Task: estimate the PET-MAD-S 1.6 (machine-learned potential) result for InN6Sc4Y (P2/m) (remark: without LO-TO splitting).
Answer: ω_max(Γ) 642 cm⁻¹

Task: estimate the SevenNet-0 (machine-learned potential) result for AlSnTi4 (P-6m2) (remark: without LO-TO splitting).
Answer: ω_max(Γ) 258 cm⁻¹

Q: What does hybrid DFT (HSE06) give for W3Pt2Ni (P4/mmm) (remark: without LO-TO splitting)?
A: The ω_max(Γ) is 224 cm⁻¹.

Q: What does PET-OMat-S (machine-learned potential) give for AuBa2P (R3m) (remark: without LO-TO splitting)?
A: The ω_max(Γ) is 193 cm⁻¹.

Task: estimate the PET-OMat-S (machine-learned potential) result for AlIn5P4Sb2 (Pmm2) (remark: without LO-TO splitting).
Answer: ω_max(Γ) 342 cm⁻¹

Task: estimate the MACE-MPA-0 (machine-learned potential) result for Ni3OsPt4 (I4/mmm) (remark: without LO-TO splitting).
Answer: ω_max(Γ) 216 cm⁻¹

Q: What does PET-MAD-S 1.6 (machine-learned potential) give for IrRh7 (Fm-3m) (remark: without LO-TO splitting)?
A: The ω_max(Γ) is 234 cm⁻¹.

Task: estimate the DFT (PBEsol) result for CoLa2Pb4Ru3 (P-4m2) (remark: without LO-TO splitting).
Answer: ω_max(Γ) 226 cm⁻¹

Task: estimate the PET-OMAD-S (machine-learned potential) result for Mg3YTe4 (Cmmm) (remark: without LO-TO splitting).
Answer: ω_max(Γ) 263 cm⁻¹

Q: What does DFT (PBEsol) give for Sc4Te3Ti (Pm-3m) (remark: without LO-TO splitting)?
A: The ω_max(Γ) is 235 cm⁻¹.

Q: What does DFT (PBEsol) give for Mg2ScVO6 (R3) (remark: without LO-TO splitting)?
A: The ω_max(Γ) is 728 cm⁻¹.

Q: What does DFT (PBEsol) give for Ag4Fr3Rb (Pmmm) (remark: without LO-TO splitting)?
A: The ω_max(Γ) is 72 cm⁻¹.

Task: estimate the DFT (PBEsol) result for Ag7Ni (C2/m) (remark: without LO-TO splitting).
Answer: ω_max(Γ) 207 cm⁻¹

Q: What does PET-OMat-S (machine-learned potential) give for CoHfPd2Si4 (Pm) (remark: doubtful: it relaxed to a cell whose proportions differ from the given one's by over 8%; without LO-TO splitting)?
A: The ω_max(Γ) is 412 cm⁻¹.

Task: estimate the SevenNet-l3i5 (machine-learned potential) result for AsNbPb (P4/nmm) (remark: without LO-TO splitting).
Answer: ω_max(Γ) 228 cm⁻¹

Q: What does DFT (PBEsol) give for wurtzite InSb (P63mc) (remark: without LO-TO splitting)?
A: The ω_max(Γ) is 175 cm⁻¹.
In the lab, InSb (zincblende, F-43m) shows a highest zone-centre phonon of 179.6 cm⁻¹ (300 K, polarized micro-Raman).

Q: What does DFT (r2SCAN) give for AgW (Pm-3m) (remark: without LO-TO splitting)?
A: The ω_max(Γ) is 160 cm⁻¹.

Task: estimate the DFT (r2SCAN) result for Pb6SSe6Sn (R3m) (remark: without LO-TO splitting).
Answer: ω_max(Γ) 211 cm⁻¹

Q: What does PET-OMat-S (machine-learned potential) give for KAlBiH (P3m1) (remark: without LO-TO splitting)?
A: The ω_max(Γ) is 1530 cm⁻¹.

Task: estimate the PET-OMat-S (machine-learned potential) result for CrNaTe2 (P-3m1) (remark: without LO-TO splitting).
Answer: ω_max(Γ) 224 cm⁻¹

Task: estimate the DFT (r2SCAN) result for F6LiRbRh (P312) (remark: without LO-TO splitting).
Answer: ω_max(Γ) 600 cm⁻¹

Q: What does DFT-LDA give for Br2CsI4Rb (R-3m) (remark: without LO-TO splitting)?
A: The ω_max(Γ) is 170 cm⁻¹.

Task: estimate the r2SCAN+D3(BJ) result for B4CCl6O (R3m) (remark: without LO-TO splitting).
Answer: ω_max(Γ) 2195 cm⁻¹

Task: estimate the BLYP result for 4H-germanium (remark: without LO-TO splitting).
Answer: ω_max(Γ) 256 cm⁻¹
Measurements on Ge (Fd-3m) find a highest zone-centre phonon of 301 cm⁻¹ (Raman spectroscopy).

Task: estimate the PET-OMAD-S (machine-learned potential) result for Pb2Se3Sn2Te (P4mm) (remark: without LO-TO splitting).
Answer: ω_max(Γ) 135 cm⁻¹

Task: estimate the MACE-MPA-0 (machine-learned potential) result for C8Si5Ta3 (P3m1) (remark: without LO-TO splitting).
Answer: ω_max(Γ) 741 cm⁻¹

Q: What does PET-OMat-S (machine-learned potential) give for AsCCr4Mn2 (P-3m1) (remark: without LO-TO splitting)?
A: The ω_max(Γ) is 711 cm⁻¹.

Q: What does PET-MAD-S 1.6 (machine-learned potential) give for Cu8In3Sn (R3m) (remark: without LO-TO splitting)?
A: The ω_max(Γ) is 282 cm⁻¹.

Q: What does PET-OMAD-S (machine-learned potential) give for Al3As3Ga4Sb4 (R3m) (remark: without LO-TO splitting)?
A: The ω_max(Γ) is 351 cm⁻¹.

Q: What does SevenNet-l3i5+D3(BJ) (machine-learned potential) give for C24H15F6O8PSe8 (P-1) (remark: without LO-TO splitting)?
A: The ω_max(Γ) is 3537 cm⁻¹.

Q: What does PET-OMat-S (machine-learned potential) give for Co2NiPt (Pmmm) (remark: without LO-TO splitting)?
A: The ω_max(Γ) is 238 cm⁻¹.

Task: estimate the PET-OMat-S (machine-learned potential) result for Bi2S2Te (Immm) (remark: without LO-TO splitting).
Answer: ω_max(Γ) 204 cm⁻¹